Calculated properties

PBEsol gives Tl2CaI4 (No. 12) a ΔEf of -1.18 eV atom⁻¹.
MS-PBEl predicts that ZnGaScO4 (No. 160) has a volume per atom of 11.6 Å^3/atom.
PET-OMAD-S+D3(BJ) (machine-learned potential) predicts that rock-salt MgSe (Fm-3m) has a volume per atom of 19.4 Å^3/atom.
r2SCAN predicts that PdEuGe3 (No. 107) has a volume per atom of 20.1 Å^3/atom.
HSE06 gives ordered PbGeSe0.5S0.5Te (No. 6) (remark: doubtful: the cells may differ in a second way, such as a distortion that only some of them made, so their differences needn't come from the stated change) a ⟨dNN⟩ of 2.727 Å.
PBEsol+DMFT predicts that CuSr2O4 (No. 139) (at p = 4 GPa) has a maximum PM-phase persistent d-shell moment of 0.041 μ_B, a largest instantaneous d-shell magnetic moment of 0.928 μ_B and a m*/m_band of 1.088.
In the lab, unstrained NbSiAs (P4/nmm) shows a volume of 16.04 Å³/atom (diffraction). SG4 gives NbSiAs (No. 129) (ε_biax = -3% in the (110) plane) a volume per atom of 15.0 Å^3/atom.
LDA gives Ge4S7O (No. 1) a calculated direct gap Eg,dir of 1.959 eV.
When unstrained W (Im-3m) is measured, the volume is 15.85 Å³/atom (diffraction). PET-MAD-S 1.6 (machine-learned potential) predicts that W (uniaxial [110] strain of +1.5%) has a volume per atom of 16.0 Å^3/atom.
PBEsol predicts that Tl3VSe4 (I-43m) has a ΔEf of -0.48 eV atom⁻¹.
evGW0@r2SCAN predicts that Cd2SnGeBr8 (P-1) has a calculated band gap of 3.68 eV.
PET-OMat-S (machine-learned potential) predicts that ordered Mg0.25Cd0.5Zn0.25Se (No. 38) (remark: without LO-TO splitting) has a highest phonon wavenumber at q = 0 (without LO–TO splitting) of 280 cm⁻¹.
PBEsol predicts that GaZn3ScO6 (No. 160) has an electron effective mass of 0.28 m_0.
PBEsol predicts that Al3Ir (No. 13) has a ΔEf of -0.47 eV atom⁻¹.
HSE06 predicts that ZnH4O2BrCl (No. 8) has a ΔEf of -1.08 eV atom⁻¹.
optB88-vdW gives Sn2HfS6 (No. 148) (remark: without LO-TO splitting) a highest phonon wavenumber at q = 0 (without LO–TO splitting) of 318 cm⁻¹.